compound  symmetry  theory  remark  ω_max(Γ) [cm^-1]  measured
MgSiO3  P-1  r2SCAN meta-GGA  without LO-TO splitting  1129  MgSiO3 (R-3): highest zone-centre phonon 802 cm⁻¹ (powder, 293 K, Raman spectroscopy)
CsErS2  R-3m, no. 166  HSEsol  without LO-TO splitting  283  -